Computed values

## K3Ni2F7 in I4/mmm
r2SCAN+U results
largest atomic moment: 1.73 μB
magnetisation: 0.00 T
lead of parallel spins over the best other order: -60 meV per magnetic atom

## Se8IBr in P1
rev-vdW-DF2 results
volume: 30.1 Å³/atom

## LiTlMgTe2 in I-4m2
HSEsol results
calculated least direct gap: 2.61 eV
density: 5.65 g/cm³
energy above competing phases: 32 meV/atom

## ErNiGe in Pnma
DFT-PBE results
volume: 17.5 Å³/atom

## SrBe2As2 in P-3m1
DFT-r2SCAN results
volume: 19.1 Å³/atom

## U2Pt5In4 in P-3m1
DFT-r2SCAN results
calculated band gap: 0.00 eV

## KNaSiF6 in P4_2/mmc
DFT-PBE results
volume: 14.8 Å³/atom
experimental value: KNaSiF6 (Pnma): volume = 13.94 Å³/atom (diffraction)

## CaEuN in R3m
r2SCAN+rVV10 results
density: 4.75 g/cm³
energy above competing phases: 10 meV/atom
cohesive energy: 4.08 eV/atom
states at Fermi level: 0.98 per eV per atom